Task: estimate the WC result for MgGeN2 (R-3m).
Answer: volume 9.7 Å3/atom

Q: What does CHGNet 0.3.0 (machine-learned potential) give for Ta2Nb2CN3 (I4/mmm) (at 5 GPa)?
A: The volume is 10.9 Å3/atom.

Task: estimate the LDA result for calcium cobalt germanide (CaCo2Ge2) (I4/mmm).
Answer: volume 15.3 Å3/atom

Q: What does PET-MAD-S 1.6 (machine-learned potential) give for defect chalcopyrite zinc indium telluride (+0.8% biaxial strain in the (001) plane)?
A: The volume is 34.5 Å3/atom.

Q: What does r2SCAN give for Si2NbTa2C5 (Imm2)?
A: The volume is 10.2 Å3/atom.

Task: estimate the PBEsol result for indium aluminum arsenide (InAlAs2) (P3m1) (+3.6% uniaxial strain along [0001]).
Answer: volume 26.0 Å3/atom

Task: estimate the MACE-MPA-0+D3(BJ) (machine-learned potential) result for strontium titanium tin oxide (SrTi2SnO6) (P4/mmm).
Answer: volume 12.0 Å3/atom

Task: estimate the PBEsol result for barium titanate (BaTiO3) (Amm2) (+1% biaxial strain in the (100) plane).
Answer: volume 13.0 Å3/atom
Measurements on unstrained BaTiO3 (Amm2) find a volume of 12.87 Å³/atom (diffraction).

Task: estimate the PBEsol result for PdAg3Sn4 intermetallic (P2/m).
Answer: volume 21.6 Å3/atom

Q: What does PBEsol give for L10 PdFe (P4/mmm)?
A: The volume is 13.2 Å3/atom.

Task: estimate the PBE result for platinum zinc germanide (PtZnGe2) (P-3m1).
Answer: volume 18.8 Å3/atom

Task: estimate the rigid-ion Morse (force field) result for ilmenite-type MnSnO3 (R-3) (-2.25% biaxial strain in the (0001) plane).
Answer: volume 11.8 Å3/atom
Experiment gives unstrained MnSnO3 (R-3) a volume of 12.02 Å³/atom (diffraction).

Q: What does PBEsol give for InGa4N3As2 (R3m)?
A: The volume is 16.4 Å3/atom.

Q: What does PBE give for strontium tantalum tin oxide (Sr2TaSnO6) (Fm-3m)?
A: The volume is 14.7 Å3/atom.

Task: estimate the PET-OMAD-S (machine-learned potential) result for HfTiCSi (Pmn21) (+2.4% biaxial strain in the (001) plane).
Answer: volume 13.6 Å3/atom

Task: estimate the PBEsol result for lead manganese sulfide (Pb2MnS3) (C2/m) (+1.6% biaxial strain in the (100) plane).
Answer: volume 22.5 Å3/atom

Task: estimate the PBE+D3(BJ) result for NbSeTe (P63mc).
Answer: volume 23.5 Å3/atom

Q: What does PET-OMat-S (machine-learned potential) give for MoV3Se8 (C2/m)?
A: The volume is 19.4 Å3/atom.

Q: What does PBEsol give for Zn3SeTe2 (I-4m2)?
A: The volume is 26.1 Å3/atom.

Task: estimate the PBEsol result for CoAuAl6 (P-6m2).
Answer: volume 15.7 Å3/atom

Task: estimate the r2SCAN result for Cu3Au-type Pt3Sn.
Answer: volume 16.4 Å3/atom
Experiment gives Pt3Sn (Pm-3m) a volume of 16.00 Å³/atom (diffraction).

Q: What does PBE give for Cs2Au2I3Cl3 (Fmm2) (+1.2% uniaxial strain along [001])?
A: The volume is 39.5 Å3/atom.

Task: estimate the PET-OMat-S (machine-learned potential) result for hafnium cobalt nickel silicide (Hf3Co4Ni2Si6) (F222).
Answer: volume 13.4 Å3/atom

Task: estimate the RPBE result for Mn2PtNi intermetallic (Pmmm) (+1.5% biaxial strain in the (001) plane) (remark: doubtful).
Answer: volume 12.6 Å3/atom

Task: estimate the PBE result for cadmium mercury tin selenide (CdHgSnSe4) (I-4).
Answer: volume 30.2 Å3/atom

Q: What does SevenNet-0+D3(BJ) (machine-learned potential) give for indium gallium aluminum nitride (In2GaAlN4) (P3m1) (at 3 GPa)?
A: The volume is 13.1 Å3/atom.

Q: What does PBE give for beta′-NbRu?
A: The volume is 16.0 Å3/atom.
In the lab, it shows a volume of 15.88 Å³/atom (diffraction).

Task: estimate the PET-OMat-S (machine-learned potential) result for indium aluminum arsenide (In2AlAs3) (Imm2).
Answer: volume 27.4 Å3/atom

Q: What does PET-MAD-S 1.6 (machine-learned potential) give for Zr8CN3 (C222) (at 4 GPa)?
A: The volume is 16.3 Å3/atom.

Q: What does PBE give for MnIn2O4 (Fd-3m)?
A: The volume is 13.6 Å3/atom.

Q: What does MACE-MPA-0 (machine-learned potential) give for zirconium titanium nitride (ZrTi4N5) (I4/m)?
A: The volume is 10.2 Å3/atom.

Task: estimate the PBEsol result for cesium silver copper oxide (Cs2AgCuO2) (C2/m).
Answer: volume 27.2 Å3/atom